Calculated properties

DFT-r2SCAN predicts that LuCoGa5 (P4/mmm) (+0.8% uniaxial strain along [110]) has a volume of 16 A^3/atom. DFT-r2SCAN gives Sr5Ca (P4/mmm) a volume of 54 A^3/atom. DFT-r2SCAN predicts that Ba3MgRh2O8 (P-3m1) has a volume of 15 A^3/atom. r²SCAN+D3(BJ) predicts that C7H5P (Pc) (+0.5% [010] uniaxial strain) has a volume of 12 A^3/atom. DFT-HSE06 gives Mg5CuIn (P4/mmm) a volume of 21 A^3/atom. PET-OMat-S (machine-learned potential) gives Sr5Bi2OTe (P4/mmm) (at 1.5 gigapascals) a volume of 33 A^3/atom. DFT-r2SCAN predicts that Pb2HgSSe2 (Cmc21) has a volume of 29 A^3/atom. PET-OMat-S (machine-learned potential) gives Li2CdGeS3Se (Cm) a volume of 23 A^3/atom. HSEsol gives Fr3HBr2 (P-3m1) a volume of 44 A^3/atom. SOGGA gives PbSnSeTe (Pmm2) ((001) in-plane biaxial strain of -1.2%) a volume of 29 A^3/atom. SOGGA gives Pt (R-3m) a volume of 15 A^3/atom. Experiment gives Pt (Fm-3m) a volume of 15.08 Å³/atom (diffraction). DFT-r2SCAN gives SrBi2O6 (P-31m) (at 7.5 gigapascals) a volume of 15 A^3/atom. In the lab, SrBi2O6 (P-31m) at ambient pressure shows a volume of 15.77 Å³/atom (diffraction). PET-OMat-S (machine-learned potential) gives Mg3TeSe2 (Immm) ((010) in-plane biaxial strain of -2%) a volume of 22 A^3/atom. DFT-r2SCAN predicts that Ni2AgCu3Al2 (R3m) has a volume of 12 A^3/atom. DFT-HSE06 gives MgHg2Hf3Ti3Ag3 (Cmm2) (-0.5% [010] uniaxial strain) a volume of 19 A^3/atom. PET-OMAD-S (machine-learned potential) gives InGaN2 (Pmc21) a volume of 13 A^3/atom. MS2 predicts that Ga2CS (I-42d) has a volume of 16 A^3/atom. rev-vdW-DF2 gives ScGeTe4 (Cmc21) (at 1.5 gigapascals) a volume of 28 A^3/atom. r²SCAN+rVV10 predicts that La2Co2Pb (R-3m) has a volume of 29 A^3/atom. DFT-r2SCAN gives MgMnPd6 (I4mm) a volume of 15 A^3/atom. DFT-HSE06 predicts that Ta4VFe (C2/m) (remark: doubtful) has a volume of 16 A^3/atom. DFT-r2SCAN gives MgRu4Ga3 (R-3m) a volume of 14 A^3/atom. DFT (LDA) gives CrSBr (Pmmn) a volume of 21 A^3/atom. DFT-HSE06 gives CaSn2Te3 (P-3m1) ((0001) in-plane biaxial strain of +2%) a volume of 33 A^3/atom.